DFT results

According to PBEsol, NbRh2Fe in P4/mmm has a cell volume per atom of 14.2 Å3/atom. At the AM05 level, AuGaSTe in #9 shows a cell volume per atom of 25.5 Å3/atom. According to PBEsol, β-Y2Si2O7 in C2/m has a cell volume per atom of 13.0 Å3/atom. As measured, it has a volume of 12.91 Å³/atom (100 K, diffraction). According to r²SCAN, niobium molybdenum nitride (Nb3MoN4) in #187 has a cell volume per atom of 10.5 Å3/atom. At the PBEsol level, MgCu2-type ErAl2 (+1.6% biaxial strain in the (001) plane) shows a cell volume per atom of 20.1 Å3/atom. According to HSE06, lead cadmium telluride (Pb2CdTe3) in #139 has a cell volume per atom of 32.6 Å3/atom. At the LDA level, RbKBrI in #123 (+1.6% biaxial strain in the (110) plane) shows a cell volume per atom of 40.4 Å3/atom. At the LDA level, BaYCu2Pb2 intermetallic in #164 shows a cell volume per atom of 24.6 Å3/atom. At the BEEF-vdW level, yttrium scandium gallium nitride (Y3Sc3Ga2N8) in #160 shows a cell volume per atom of 12.3 Å3/atom. According to rev-vdW-DF2, lanthanum manganese oxide (LaMnO3) in #221 has a cell volume per atom of 11.6 Å3/atom. As measured, LaMnO3 (Pnma) has a volume of 12.24 Å³/atom (diffraction). At the r²SCAN level, ZnSiN2 in R3m shows a cell volume per atom of 10.5 Å3/atom. According to PBEsol, ScInCS in #10 (+1.5% uniaxial strain along [001]) has a cell volume per atom of 15.8 Å3/atom. According to LDA, lanthanum copper cadmium arsenide (LaCuCdAs2) in #156 has a cell volume per atom of 21.6 Å3/atom. At the r²SCAN level, vanadium nickel silicide (V5NiSi2) in #115 shows a cell volume per atom of 12.4 Å3/atom. At the r²SCAN level, half-Heusler LuNiSb in F-43m shows a cell volume per atom of 20.2 Å3/atom. As measured, it has a volume of 20.04 Å³/atom (diffraction). According to r2SCAN+D3(BJ), Ga5Al3Te3Se5 in #156 (at 2 GPa) has a cell volume per atom of 25.3 Å3/atom. At the r²SCAN level, Y6C2N in #12 (+1.5% biaxial strain in the (010) plane) shows a cell volume per atom of 22.9 Å3/atom. At the LDA level, Ag in #225 (-1.5% biaxial strain in the (111) plane) (remark: doubtful: the k-mesh, or the interpolation on it, may be too coarse) shows a cell volume per atom of 16.0 Å3/atom. As measured, unstrained Ag (Fm-3m) has a volume of 17.06 Å³/atom (diffraction). According to r²SCAN, magnesium gold antimonide (MgAuSb) in #216 (+1% biaxial strain in the (001) plane) has a cell volume per atom of 22.8 Å3/atom. At the r2SCAN+D3(BJ) level, C7H10O5 in #4 (at 0.5 GPa) shows a cell volume per atom of 8.4 Å3/atom. Experiment gives C7H10O5 (P21) at ambient pressure a volume of 8.64 Å³/atom (293 K, diffraction). According to PET-OMat-S (machine-learned potential), zirconium titanium silicide (ZrTi3Si2) in #42 has a cell volume per atom of 16.6 Å3/atom. At the PET-MAD-S 1.6 (machine-learned potential) level, Sr3Hg2Sn2 in Immm shows a cell volume per atom of 32.7 Å3/atom. At the r2SCAN+D3(BJ) level, PdTeSe in #164 shows a cell volume per atom of 22.0 Å3/atom. At the PBEsol level, yttrium manganese iron germanide (YMnFeGe2) in #119 (-0.75% biaxial strain in the (001) plane) shows a cell volume per atom of 15.7 Å3/atom.